Computed values

When WNb2Mo3Co7 (R3m) is calculated with r2SCAN (remark: doubtful), the volume is 13.2 Å³/atom.
When NaInO (P4/mmm) (under biaxial strain of +2.25% in the (110) plane) is calculated with PBEsol, the volume is 17.1 Å³/atom.
When KSrCO3F (P-6m2) is calculated with r2SCAN, the volume is 16.0 Å³/atom. Measurements on it find a volume of 16.07 Å³/atom (293 K, diffraction).
We ran r2SCAN on In3PAs2 (P3m1) and found that its volume is 27.6 Å³/atom.
We ran PET-OMat-S (machine-learned potential) on CdMgSe2 (Amm2) and found that its volume is 28.4 Å³/atom.
We ran r2SCAN on SnAg3Cu2 (Amm2) (under 1.5 GPa pressure) and found that its volume is 16.3 Å³/atom.
When calcite-type GaBO3 ([1-100] axis strained uniaxially by -1.5%) is calculated with PET-OMAD-S (machine-learned potential), the volume is 8.6 Å³/atom. As measured, unstrained GaBO3 (R-3c) has a volume of 8.53 Å³/atom (100 K, diffraction).
We ran PET-OMat-S (machine-learned potential) on Pt3Ni3Al2 (Pmmm) and found that its volume is 13.2 Å³/atom.